The (110) surface of Au-Ag compound AuAg₈ in I4/mmm, No. 139 (thickness t = 18.2 Å) was studied in r2SCAN, where its mean nearest-neighbour (NN) spacing equals 2.884 Å, its film thickness measured between the outermost atomic centers equals 16.35 Å and its separation of the closest pair of atoms equals 2.869 Å.
Within r2SCAN+rVV10, CdSnO₂ (cadmium tin oxide) in Pm, No. 6 is found to have a unit-cell parameter a of 6.537 Å, a cell parameter along the b axis of 3.361 Å and a cell parameter along the c axis of 9.523 Å.
Within r2SCAN, a Si dopant on a Ga site (SiGa) in ordered AgGa₀.₅Al₀.₅O₂ in I4̄, No. 82 (on 1 of 4 sublattice sites) is found to have a calculated width of the largest electronic gap close to EF of 0.899 eV and a calculated ε(lowest unoccupied) − ε(highest occupied) of 0.000 eV.
Within LDA, Pt substituting for Ru in TaRuRh2 in P4/mmm (1 in 8) (remark: doubtful: it includes the strain energy of another functional's geometry) is found to have a substitution energy of -1.07 eV.
Within MACE-MPA-0 (machine-learned potential), the (010) surface of HfNb2IrO8 in Cmmm (10.2 Å film) is found to have a surface energy per unit area of 0.77 J m⁻².
Within LDA, the (110) surface of Mo-Ni-Cu compound MoNi₂Cu in P4/mmm, No. 123 (thickness t = 7.3 Å) (remark: doubtful: it includes the strain energy of another functional's geometry) is found to have a surface energy per unit area of 2.83 J m⁻².
Within HSE06, a neutral Si interstitial in SnGe11Si2 in Cm (42-atom cell) is found to have a calculated width of the largest electronic gap close to EF of 0.343 eV and a calculated ε(lowest unoccupied) − ε(highest occupied) of 0.000 eV.
ordered Cd₀.₃₇₅Hg₀.₁₂₅Zn₀.₅S in Pm, No. 6 was studied in HSE06, where its calculated width of the largest electronic gap close to EF equals 2.051 eV and its calculated ε(lowest unoccupied) − ε(highest occupied) equals 2.051 eV.
Cl1 Cs1 F1 in I4/mmm, No. 139 was studied in PBEsol, where its GH equals 8.13 GPa, its Hill-averaged Young's modulus equals 21.49 GPa, its elastic stiffness c11 equals 28.03 GPa, its elastic stiffness c12 equals 15.69 GPa and its elastic stiffness c13 equals 11.22 GPa.
A Zn dopant on a Ga site (ZnGa) in sodium hexafluorogallate (Na₃GaF₆) in R3̄, No. 148 (on 1 of 4 sublattice sites) was studied in PBEsol+D3(BJ) (remark: doubtful: it includes the strain energy of another functional's geometry), where its substitution energy equals 4.27 eV.
The (110) surface of Ta-Co compound TaCo in Cmcm, No. 63 (thickness t = 4.2 Å) was studied in r2SCAN, where its workfunction equals 4.06 eV.
the Ti-W-Rh compound Ti₄WRh₃ in P4/mmm, No. 123 was studied in r2SCAN, where its mean atomic volume equals 15.1 Å3/atom.
The (100) surface of Pd-Au-Sn compound PdAu₂Sn₆ in C2/m, No. 12 (thickness t = 15.1 Å) was studied in r2SCAN, where its surface energy per unit area equals 0.69 J m⁻².
The (100) surface of ordered Mg₀.₅Cd₀.₅S₀.₅Se₀.₅ in Pmn2₁, No. 31 (thickness t = 4.2 Å) was studied in BLYP (remark: doubtful: it includes the strain energy of another functional's geometry), where its surface energy per unit area equals 0.23 J m⁻².
Within PBEsol, Ru3Ni in P-6m2 is found to have a density of states within about 0.2 eV of the Fermi energy of 0.959 states/eV per atom, a Fermi-surface average of vF of 4.041 10⁵ m/s, a GH of 161.9 GPa, a Hill-averaged Young's modulus of 413.2 GPa, an elastic stiffness c11 of 561.1 GPa and an elastic stiffness c12 of 196.2 GPa.
Within PBEsol, the (11-20) surface of MgHgBeS3 in P3m1 (5.8 Å film) is found to have a VBM depth below vacuum of 5.85 eV.
Within r2SCAN, Mo4As3P in Pm is found to have an E_form of -0.35 eV atom⁻¹.
The (100) surface of Zr6PdIn in I4/mmm (6.6 Å film) was studied in r2SCAN, where its density of states within about 0.2 eV of the Fermi energy equals 1.435 states/eV per atom.
A Bi dopant on a Ge site (BiGe) in Sc₄Ru₇Ge₆ (scandium ruthenium germanide) in Im3̄m, No. 229 (on 1 of 12 sublattice sites) was studied in PBEsol, where its density of states within about 0.4 eV of the Fermi energy equals 0.748 states/eV per atom.
Within PET-MAD-S 1.6 (machine-learned potential), the Ta-Mo compound TaMo₆ in R3̄m, No. 166 (remark: without LO-TO splitting) is found to have a highest phonon wavenumber at q = 0 (without LO–TO splitting) of 201 1/cm.
The (100) surface of Br1 Cl5 Rb2 Ru1 in I4mm, No. 107 (thickness t = 10.6 Å) was studied in HSE06, where its calculated energy gap equals 1.57 eV.
ordered LuCuCoAs₀.₅P₁.₅ in C2, No. 5 was studied in PBEsol+DMFT, where its maximum long-time d-shell magnetic moment in the paramagnetic phase equals 0.119 Bohr magnetons, its largest instantaneous d-shell magnetic moment equals 1.333 Bohr magnetons and its mass enhancement factor equals 1.198.
Within r2SCAN, a neutral vacant Ge site (VGe) (4-fold site) in TiCoGe₂ (titanium cobalt germanide) in P4/nmm, No. 129 (32-atom simulation cell) is found to have an average nearest-neighbor outward relaxation at the defect site of -0.142 Å and a maximum change in position of a host atom of 0.147 Å.
The (100) surface of La-Ni-In compound La₂Ni₂In in P4/mbm, No. 127 (thickness t = 11.3 Å) was studied in r2SCAN, where its calculated energy gap equals 0.00 eV. In experiments on bulk La2Ni2In (tetragonal Mo2FeB2 type, P4/mbm), the band gap is 0 eV (metallic, no gap).
Within r2SCAN, a neutral vacant Hf site (VHf) (site 2 of 2) in Hf₄ZnInN₂ (hafnium zinc indium nitride) in P6̄m2, No. 187 (vs. pure elements, 32 atoms/cell) is found to have a ΔEf of 3.32 eV.
Within r2SCAN, the (101̄0) surface of Sr-Pt-In compound SrPtIn in P6̄2m, No. 189 (thickness t = 6.6 Å) is found to have a mean nearest-neighbour (NN) spacing of 2.873 Å, a film thickness measured between the outermost atomic centers of 5.355 Å and a separation of the closest pair of atoms of 2.748 Å.
Within HISS, the Pt-Pd-Zn compound Pt₄Pd₅Zn in Pmmm, No. 47 is found to have a calculated energy gap of 0.00 eV.
MnNi6Al in P4/mmm was studied in r2SCAN, where its magnetic moment per atom equals 0.80 μ_B/atom. In the lab, MnNi6Al (alloy, Pm-3m) shows a saturation moment per atom of 0.4662 μB (vibrating sample magnetometer down to 4.2 K).
Fe2CoNi5 in Cmmm was studied in PBEsol+DMFT, where its maximum long-time d-shell magnetic moment in the paramagnetic phase equals 2.473 Bohr magnetons and its largest instantaneous d-shell magnetic moment equals 2.718 Bohr magnetons.
Within SCAN+rVV10, the (111) surface of Rb2PdI6 in Fm-3m (19.1 Å film) is found to have a CBM depth below vacuum of 5.45 eV.
The (11-20) surface of Sc4IrCoNi2 in R-3m (6.6 Å film) was studied in PBEsol, where its density of states within about 0.2 eV of the Fermi energy equals 0.737 states/eV per atom.
Within PBEsol, a Fe dopant on an Ir site (FeIr) in Ir-Sn compound Ir₃Sn₇ in Im3̄m, No. 229 (on 1 of 12 sublattice sites) is found to have a substitution energy of 0.70 eV.